First-principles data

crystal; space group; system; theory; remark; result; experiment
IrRuSi4; P4/mmm, #123; -; PET-OMat-S (machine-learned potential); -; elastic constant C44 53.49 GPa; -
Pb3S2Se; P-3m1, #164; -; LAK; doubtful; mean electron effective mass 0.19 electron masses; -
Ni2PtRuSi4Zr2; C222, #21; -; GGA-PBE; -; volume 14.9 Å³ per atom; -
Ba3O9PbSnZr; Amm2, #38; -; SevenNet-l3i5 (machine-learned potential); without LO-TO splitting; highest zone-center phonon frequency 699 cm⁻¹; -
YLuO3; P3m1; +2% biaxial strain in the (11-20) plane; GGA-PBE; -; strain normal to the (11-20) plane -1.819 %; -
GaInPSb; Pmm2, #25; +2% biaxial (001) strain at constant perpendicular cell length; GGA-PBEsol; without LO-TO splitting; highest zone-center phonon frequency 285 cm⁻¹; -
InTlSe2; I4/mcm; -; MACE-MPA-0 (machine-learned potential); -; volume 29.2 Å³ per atom; volume = 27.90 Å³/atom (diffraction)
GeSSe; -; 2D sheet; r²SCAN; -; electron affinity 5.84 eV; -
YHfFe4; F-43m; -; PET-OMat-S (machine-learned potential); -; formation energy -0.14 eV per atom; -
O3RuSr; I4/mcm, #140; uniaxially strained by +3% along [110]; PW91; -; "density of states within about 0.2 eV of the Fermi level 0.467 states/eV per atom; spin polarisation near the Fermi level -34.74 %; largest spin moment on one atom 1.275 μB"; unstrained O3RuSr (Pnma): ordered moment = 1.4 μB (for Ru, neutron powder diffraction)
Ga3InSe4; P3m1, #156; -; PBE+D3(BJ); -; "lattice constant a 3.836 Å; lattice constant c 16.07 Å; density 5.189 g/cm³; mean distance to the nearest neighbour 2.517 Å; shortest distance from Ga to its first shell of neighbours 2.453 Å; longest distance from Ga to its first shell of neighbours 2.613 Å"; -
GeO; Cmc21; at 4 GPa; rev-vdW-DF2; -; "lattice constant a 4.413 Å; lattice constant b 4.626 Å; lattice constant c 10.60 Å; density 5.441 g/cm³; mean distance to the nearest neighbour 1.957 Å; shortest distance from O to its first shell of neighbours 1.956 Å"; -